Task: estimate the PBEsol result for WSi2C3 in I-4m2.
Answer: density 6.811 g/cm³, mean distance to the nearest neighbour 1.918 Å, lattice constant a 3.102 Å, lattice constant c 13.99 Å and mean distance from the W site to its 4 nearest neighbours 2.038 Å

Q: What does r2SCAN give for Na2HgI4 in P-42m?
A: The density is 4.101 g/cm³, the mean distance to the nearest neighbour is 2.920 Å, the lattice constant a is 7.712 Å, the lattice constant c is 5.135 Å and the mean distance from the Na site to its 4 nearest neighbours is 3.080 Å.

Task: estimate the PBEsol result for pyrite-type SiP2 in Pa-3.
Answer: density 3.241 g/cm³, mean distance to the nearest neighbour 2.237 Å, lattice constant a 5.693 Å and mean distance from the Si site to its 6 nearest neighbours 2.392 Å
As measured, SiP2 (Pa-3) has a = 5.681 Å (diffraction).

Task: estimate the PBEsol result for ordered InP0.5Sb0.5 in R3m.
Answer: density 5.319 g/cm³, mean distance to the nearest neighbour 2.619 Å, lattice constant a 4.378 Å, lattice constant c 21.57 Å and mean distance from the Sb site to its 4 nearest neighbours 2.769 Å